- VCoSi in Pnma, #62: PET-OMat-S (machine-learned potential) mean atomic volume 12.1 A^3/atom [expt.: volume = 12.23 Å³/atom (293 K, diffraction)]
- MoTe2 (molybdenum ditelluride), free-standing 2D crystal, uniaxial strain of +1% in the sheet plane, transverse to the shortest primitive vector: DFT (PBE) lattice constant a 3.468 Å, b-axis length 6.424 Å, average nearest-neighbor distance 2.755 Å, separation of the outermost nuclei along the surface normal 4.151 Å, shortest Mo–X distance (X in the first shell) 2.714 Å, largest Mo–ligand distance in the first coordination shell 2.902 Å
- γ-vanadium dihydride in Fm-3m, #225: WC mean atomic volume 6.1 A^3/atom [expt.: volume = 6.49 Å³/atom (diffraction)]
- PdNi2 in P-3m1, #164: DFT (PBEsol) (remark: doubtful) net magnetic moment μ 0.53 μB/atom
- WS2 (tungsten disulfide), free-standing 2D crystal: Stillinger-Weber (force field) (remark: without LO-TO splitting) highest phonon wavenumber at q = 0 (without LO–TO splitting) 486 cm^-1
- β-silicon nitride: PBE0 calculated E_gap 6.47 eV [expt.: Si3N4 (amorphous): band gap = 5.0 eV (approximate value)]
- NaLiAs2Se4 in Cm, #8, [010] axis strained uniaxially by +2%: DFT (PBEsol) largest As–ligand distance in the first coordination shell 2.849 Å, mean strain normal to the load axis -0.452 %
- Hf2TiTaO8 in P2: r2SCAN meta-GGA mean atomic volume 13.2 A^3/atom
- NbS2Cl2 in C2/m, #12, [001] axis strained uniaxially by -3.6%: WC (remark: doubtful) conduction-band effective mass 0.98 m₀
- Ti3Ag in Pm-3m, #221: r2SCAN meta-GGA net magnetic moment μ 0.00 μB/atom
- h-tungsten trioxide in P6/mmm, #191, [1-100] axis strained uniaxially by +2%: DFT (PBEsol) total energy per atom referenced to zero strain 6.449 meV per atom, uniaxial stress σ (positive in tension) 7.137 GPa
- Pt4Si3Ge in Pm: revTPSS DOS within ~0.2 eV of EF 0.237 states/eV per atom
- RbCuTiN2 in P-4m2, #115: DFT (PBEsol) calculated E_gap 0.82 eV
- Mo2Se3Te in P3m1, #156, [0001] axis strained uniaxially by +0.75%: PBE+D3(BJ) lowest ω_opt(Γ) (< 0 if imaginary) 29.55 cm^-1
- In2AlGaSb4 in Pm, #6: DFT (PBE) ΔEf -0.12 eV per atom
- MgHg4S5 in I-4m2: r2SCAN meta-GGA mean atomic volume 25.3 A^3/atom
- Al4P3As in Amm2: DFT (PBEsol) calculated Eg (direct) 1.307 eV
- CsCoCrF7 in Cmcm, #63: r2SCAN meta-GGA max. atomic spin moment ms 2.820 μB
- thortveitite-type magnesium pyroarsenate in C2/m, #12, (001) biaxial strain, ε = -1%: DFT (PBE) largest Mg–ligand distance in the first coordination shell 2.203 Å, out-of-plane strain normal to (001) 0.889 %
- KAs4O6I in P6/mmm, #191, (0001) biaxial strain, ε = +1.5%: DFT (PBE) calculated Eg (direct) 2.510 eV
- Gd2O2S in I4/mmm: MACE-MPA-0+D3(BJ) (machine-learned potential) (remark: without LO-TO splitting) highest phonon wavenumber at q = 0 (without LO–TO splitting) 530 cm^-1
- NaAgB2C2 in P-3m1, #164: PET-OMat-S (machine-learned potential) mean atomic volume 9.9 A^3/atom
- ThNi2Ge2 in I4/mmm, #139: r2SCAN meta-GGA mean atomic volume 16.8 A^3/atom
- CoAl2 in P-3m1, #164: DFT (PBEsol) bulk modulus K 125 GPa
- Ba2ZrTiO6 in P4/mmm, #123, (110) biaxial strain, ε = +1.5%: DFT (PBE) lattice constant a 5.839 Å, lattice parameter c 4.212 Å, theoretical density 5.897 g/cm^3, average nearest-neighbor distance 2.215 Å, shortest Ba–X distance (X in the first shell) 2.919 Å, largest Ba–ligand distance in the first coordination shell 2.967 Å
- W4Se7Te in Cm: PBE+D3(BJ) ΔEf -0.48 eV per atom
- WVO4 in Pmma, #51, [100] axis strained uniaxially by +1%: DFT (PBE) mean atomic volume 17.5 A^3/atom
- HfZrMo2Si2 in Pmc2_1, #26, (001) biaxial strain, ε = +1.6%: DFT (PBEsol) DOS within ~0.4 eV of EF 0.479 states/eV per atom, total energy per atom referenced to zero strain 8.291 meV per atom, average in-plane stress (σxx + σyy)/2 (tensile > 0) 5.112 GPa
- Sc4AlN5 in I4/mmm, #139, [100] axis strained uniaxially by -1%: SevenNet-l3i5+D3(BJ) (machine-learned potential) mean atomic volume 10.7 A^3/atom
- GeBi4Te7 in P-3m1, #164, (0001) biaxial strain, ε = +3%: r2SCAN meta-GGA conduction-band effective mass 0.13 m₀ [expt.: GeBi4Te7 (P-3m1): electron mass = 0.27 m_e (298 K, conductivity mass, strongly degenerate n-type, plasma-edge reflectivity)]
- VNbCB in R3m, #160, [0001] axis strained uniaxially by +1%: DFT (PBE) DOS within ~0.2 eV of EF 0.492 states/eV per atom, Fermi velocity averaged over the Fermi surface 3.599 10⁵ m/s, total energy per atom referenced to zero strain 0.937 meV per atom, uniaxial stress σ (positive in tension) 3.309 GPa
- β-gallium oxide, [010] axis strained uniaxially by +2%: DFT (PBEsol) largest O–ligand distance in the first coordination shell 2.106 Å, mean strain normal to the load axis -0.559 %